Q: What does WC give for the (100) surface of NbGa3 (I4/mmm) (7.7 Å film) (remark: doubtful: it includes the strain energy of another functional's geometry)?
A: The E_surf is 1.76 J m-2.

Q: What does vdW-DF2 give for LaGaTe3 (P3m1, #156)?
A: The volume per atom is 40.7 A^3/atom.

Task: estimate the GGA-PBEsol result for a substitutional Sb impurity at the Si site (Sb_Si) in Sn3Ge2Si (P3m1, #156) (1 in 4).
Answer: DOS near E_F (about ±0.4 eV) 0.182 states/eV per atom

Task: estimate the GGA-PBE result for a substitutional In impurity at the Si site (In_Si) (next to 3 Li and 4 Si) in Li2ZnSi3 (Cm, #8) (1 in 12).
Answer: DOS near E_F (about ±0.4 eV) 0.159 states/eV per atom

Task: estimate the PBE+D3(BJ) result for a 2D form of CeZrO2S2 (R3m, #160) (1 layer).
Answer: formation energy -2.49 eV atom⁻¹

Task: estimate the HSE06@PBE result for the (11-20) facet of Mg2PCl (P3m1, #156) (7.9 Å film).
Answer: calculated electronic band gap 2.29 eV

Task: estimate the MACE-MPA-0 (machine-learned potential) result for TiMoN2 (P-3m1, #164).
Answer: elastic stiffness c44 136.7 GPa

Q: What does GGA-PBE give for Li3Cu (Pm-3m, #221)?
A: The DOS near E_F (about ±0.4 eV) is 0.381 states/eV per atom, the Voigt–Reuss–Hill shear modulus is 11.86 GPa, the Young's modulus (Voigt–Reuss–Hill average) is 30.99 GPa, the ω_max(Γ) of the simulation cell is 414.9 cm^-1, the mixing energy relative to Li and Cu in the Fm-3m structure is 15.98 meV per atom and the Voigt-Reuss-Hill Poisson ratio ν_VRH is 0.306.

Q: What does GGA-PBEsol give for the (11-20) surface of wurtzite CdSe (P63mc) (4.3 Å film)?
A: The electron affinity (EA) is 3.75 eV.
In experiments on CdSe (hexagonal, P63mc), the electron affinity is 4.95 eV.

Task: estimate the GGA-PBEsol result for CsMn2P2 (I4/mmm, #139).
Answer: DOS near E_F (about ±0.2 eV) 0.673 states/eV per atom, near-E_F spin polarization -68.05 % and largest atomic spin magnetic moment 1.858 Bohr magnetons
Experiment gives it an ordered moment of 2.94 μB (for Mn, at 3.5 K, by neutron diffraction, on a powder).

Task: estimate the WC result for the (11-20) facet of HfZrN2 (P-6m2, #187) (9.5 Å film).
Answer: E_vac − E_F 3.22 eV

Q: What does AM05 give for the (010) facet of Sc2In2AlN5 (Imm2, #44) (6.8 Å film)?
A: The IP is 3.96 eV.

Q: What does PET-MAD-S 1.6 (machine-learned potential) give for Au (Im-3m)?
A: The volume per atom is 17.8 A^3/atom.
As measured, Au (Fm-3m) has a volume of 16.96 Å³/atom (diffraction).

Q: What does GGA-PBE give for a substitutional Sn impurity at the Ge site (Sn_Ge) in CaPd2Ge2 (I4/mmm, #139) (1 in 10)?
A: The DOS near E_F (about ±0.4 eV) is 0.482 states/eV per atom.

Q: What does r²SCAN give for a substitutional I impurity at the S site (I_S) in pyrite-type RuS2 (Pa-3, #205) (1 in 32)?
A: The calculated widest DOS gap near the Fermi level E_F is 0.502 eV and the calculated energy gap between occupied and unoccupied states is 0.000 eV.
When undoped RuS2 (laurite, Pa-3) is measured, the band gap is 1.4 eV (approximate value).

Task: estimate the optB88-vdW result for Si2GeC (Cm, #8).
Answer: calculated electronic band gap 0.00 eV

Task: estimate the AM05 result for a substitutional Sb impurity at the Ta site (Sb_Ta) (site 4 of 4) in Ta8N5 (P4/mmm, #123) (12.5% Sb).
Answer: DOS near E_F (about ±0.4 eV) 0.464 states/eV per atom

Task: estimate the GGA-PBE result for the (001) facet of GeSiO4 (P21/c, #14) (7.1 Å film).
Answer: IP 7.18 eV

Q: What does GGA-PBEsol give for the (110) facet of zinc blende AlSb (13.1 Å film)?
A: The IP is 4.86 eV.
Experiment gives the (110) surface of AlSb (F-43m) an ionisation energy of 5.15 eV (single crystal, (110) face, photoelectric threshold).

Q: What does WC give for MnNiAs2O6 (R3m, #160) (remark: doubtful: it includes the strain energy of another functional's geometry)?
A: The formation energy is -1.13 eV atom⁻¹.

Q: What does GGA-PBEsol give for a neutral vacancy on the In sublattice (V_In) (next to 2 As, 1 P and 1 Sb) in In3PAsSb (Cm, #8) (36-atom cell)?
A: The avg. 1NN radial relaxation around the defect (+ outward, − inward) is -0.406 angstrom and the largest displacement magnitude among host-lattice atoms is 0.624 angstrom.

Q: What does r²SCAN+D3(BJ)-ATM give for the (10-10) facet of Bi2Se (P-3m1, #164) (7.2 Å film) (remark: doubtful: it includes the strain energy of another functional's geometry)?
A: The E_surf is 0.50 J m-2.

Task: estimate the HSE06@PBE result for P substituting for Se in K2Se (I4/mmm) (under +1.5% of biaxial strain in the (001) plane, 1 in 8).
Answer: calculated energy gap between occupied and unoccupied states 1.258 eV, net spin magnetisation per cell 1 Bohr magnetons and largest atomic spin magnetic moment 0.265 Bohr magnetons

Task: estimate the r²SCAN result for Y2GaAlN4 (Cm, #8).
Answer: calculated electronic band gap 1.69 eV

Q: What does GGA-PBEsol give for a neutral vacancy on the S sublattice (V_S) in AuCrS2 (R-3m, #166) (32-atom cell)?
A: The calculated widest DOS gap near the Fermi level E_F is 0.293 eV and the calculated energy gap between occupied and unoccupied states is 0.293 eV.

Task: estimate the DFT-LDA result for a sheet of Bi2S3 (R-3m) (3 layers).
Answer: calculated minimum direct band gap 0.665 eV
Experiment gives Bi2S3 (Pnma) a smallest direct gap of 1.7 eV (electrodeposited film).

Task: estimate the HSEsol result for Ba2SO (P4/mmm).
Answer: calculated electronic band gap 2.69 eV

Q: What does GGA-PBE give for a neutral Ta vacancy (site 2 of 2) in HfTa4C5 (C2/m) (30-atom cell)?
A: The DOS near E_F (about ±0.4 eV) is 0.249 states/eV per atom.

Q: What does GGA-PBEsol give for a neutral Se vacancy in PdSe2 (Pa-3) (24-atom cell, Pd-rich)?
A: The formation enthalpy is 0.72 eV.

Q: What does PBE+D3 give for a 2D form of Ga2TeSe (P63mc, #186) (3 layers) (remark: doubtful)?
A: The electron affinity (EA) is 3.85 eV.

Task: estimate the GGA-PBE result for the (0001) surface of Nb3Te4 (P63/m) (9.1 Å film).
Answer: average nearest-neighbor distance 2.755 angstrom, geometric slab thickness excluding atomic radii 8.109 angstrom and min. internuclear distance 2.665 angstrom

Q: What does GGA-PBEsol give for a neutral C vacancy in Zr2CSn MAX phase (P63/mmc) (32-atom cell)?
A: The DOS near E_F (about ±0.4 eV) is 0.456 states/eV per atom.